Calculated properties

| Crystal | Symmetry | measured | Functional | Computed band gap by G0W0 [eV] |
|---|---|---|---|---|
| GaAl2As3 | Cc | - | G0W0@r2SCAN | 2.38 |
| Aurivillius-phase SrBi2Ta2O9 | Cmc21 | band gap = 3.94 eV (photoconductivity) | G0W0@r2SCAN | 4.16 |
| monoclinic Ag₂SiF₆ | C2/m | - | G0W0@r2SCAN | 6.16 |
| cubic Al₄SbAs₃ | P4̄3m | - | G0W0@r2SCAN | 1.70 |
| wolframite InTaO₄ | P2/c | - | G0W0@r2SCAN | 5.74 |
| trigonal CdI | P3̄m1 | - | G0W0@r2SCAN | 2.91 |
| orthorhombic Al₄SnO₇ | Pmn2₁ | - | G0W0@r2SCAN | 6.08 |
| tetragonal K₂MgGeTe₄ | I4̄2m | - | G0W0@r2SCAN | 1.71 |
| tetragonal MgCdSe₂ | P4̄m2 | - | G0W0@r2SCAN | 3.08 |
| Ba5Nb4O15 | P-3m1 | band gap = 3.91 eV (powder, diffuse reflectance onset) | G0W0@r2SCAN | 4.51 |
| tetragonal MgCdGe₂P₄ | I4̄ | - | G0W0@r2SCAN | 2.27 |
| wurtsalt ZnZrN₂ | - | - | G0W0@r2SCAN | 3.16 |